CaCu5-type YCu5 (P6/mmm): calculated and measured properties

Volume
- calculated, PET-OMat-S (machine-learned potential): 14.89 Å³/atom
- calculated, optB88-vdW: 14.63 Å³/atom
- calculated, DFT (LDA): 13.75 Å³/atom
- calculated, MACE-MPA-0 (machine-learned potential): 15.16 Å³/atom
- calculated, DFT (r2SCAN): 14.54 Å³/atom
- calculated, AM05: 14.18 Å³/atom
- calculated, SevenNet-0 (machine-learned potential): 14.95 Å³/atom
- calculated, DFT-PBEsol: 14.31 Å³/atom
- calculated, the RPA on the volume (on r²SCAN's orbitals): 14.72 Å³/atom
- calculated, r²SCAN+rVV10: 14.36 Å³/atom
- calculated, revTPSS: 14.3 Å³/atom
- calculated, PET-OMAD-S (machine-learned potential): 14.29 Å³/atom
- calculated, RPBE: 15.62 Å³/atom
- calculated, DFT-PBE: 15.14 Å³/atom
- lab: 14.81 Å³/atom (diffraction)
- lab: 14.76 Å³/atom (diffraction)

Lattice constant a
- calculated, DFT-PBE: 5.06 Å
- calculated, DFT (r2SCAN): 5.008 Å
- calculated, DFT-PBEsol: 4.965 Å
- lab: 4.984 Å (diffraction)
- lab: 5.005 Å (diffraction)

Lattice constant c
- calculated, DFT-PBEsol: 4.021 Å
- calculated, DFT-PBE: 4.099 Å
- calculated, DFT (r2SCAN): 4.029 Å
- lab: 4.117 Å (diffraction)